Simulation summary

hexagonal SmAuPb intermetallic in P63mc; r²SCAN; ρ_calc 12.03 g/cm3; Fermi-level density of states 0.13 per eV per atom
cubic ordered VW0.5Mo0.5(3 3 1) surface in F-43m; r²SCAN; surface energy 3.19 J m-2
hexagonal gallium tin carbide (Ga4SnC4) in P63mc; HSE06; calculated energy band gap 1.34 eV
orthorhombic lanthanum germanide (La5Ge4) in Pnma; r²SCAN; compression modulus 56 GPa
monoclinic magnesium vanadium nitride (Mg2VN3) in C2/c; HSE06; calculated minimum vertical gap between the valence and conduction bands 0.99 eV
orthorhombic TaGa2 intermetallic in Cmcm, (1 5 1)-oriented surface; r²SCAN; workfunction 4.27 eV
monoclinic scandium oxide (Sc5O6) in C2/m, (1 0 -1)-oriented surface; r²SCAN; surface energy 1.12 J m-2
La3AgSiS7 in P63; r²SCAN; cell volume per atom 23.1 Å^3/atom; vs lab value: volume 22.67 Å³/atom (293 K, diffraction)
monoclinic indium selenide (In2Se3) in Cm, treated as non-magnetic; r²SCAN+rVV10; ρ_calc 5.95 g/cm3; atomization energy per atom 3.33 eV per atom; vs lab value: In2Se3 (orthorhombic): density 5.67 g/cm³; In2Se3 (phase not stated): cohesive energy 3.05 eV per atom (heats of formation)
hexagonal HoGa2 intermetallic in P6/mmm; r²SCAN; formation enthalpy -0.75 eV per atom
monoclinic iron cobalt boride (FeCo3B4) in Pm; r²SCAN (remark: the magnetic order is undecided); maximum on-site magnetic moment 1.67 μ_B; J_s 0.20 T; modulus of the electron spin polarization P(E_F) 52 %; ferromagnetic stabilization energy relative to the lowest competing magnetic order 1 meV per magnetic atom
cubic CaF6Ge(1 0 0) surface in Fm-3m; r²SCAN; ionisation energy 9.55 eV
V2Cr2C3 in Cmcm, (130) surface, no spin; r²SCAN; surface energy 1.96 J m-2
orthorhombic GeNiSb in Pbca; r²SCAN+rVV10; magnetic moment per atom 0.00 μB/atom
Tl7CuS8O24F8 in Cm; HSE06; calculated SOC-corrected band gap 4.70 eV; ρ_calc 4.40 g/cm3; ΔE vs. competing phases 17 meV atom⁻¹
monoclinic As4Te4(1 2 0) surface in P21/c; r²SCAN+rVV10; surface energy 0.26 J m-2
Mn24ClF47 in P1; r²SCAN+U; ρ_calc 3.96 g/cm3; ΔE vs. competing phases 6 meV atom⁻¹
tetragonal Se4SiZn2 in I-42m, v_Zn (q = 0) center, Zn-rich conditions; r²SCAN+rVV10; formation energy 3.53 eV
Li3Ni2SbO6 in C2/m, elements: metals; r²SCAN+U; formation energy of the most stable exchange antisite pair 0.43 eV
monoclinic barium aluminum phosphide (Ba3Al2P4) in C2/c; r²SCAN+rVV10; ρ_calc 3.94 g/cm3; ΔE vs. competing phases 12 meV atom⁻¹; atomization energy per atom 4.33 eV per atom; vs lab value: Ba3Al2P4 (orthorhombic): density 4.042 g/cm³ (200 K, X-ray density)
orthorhombic hafnium zirconium nitride (HfZr2N4) in Cmc21; r²SCAN; formation enthalpy -1.81 eV per atom
orthorhombic potassium sulfide (K2S5) in P212121; r²SCAN+rVV10; magnetic moment per atom 0.00 μB/atom
cubic N2Zn3, treated as non-magnetic; r²SCAN+rVV10; cell volume per atom 11.4 Å^3/atom
RbBi3O4I2 in Amm2; r²SCAN; cell volume per atom 23.9 Å^3/atom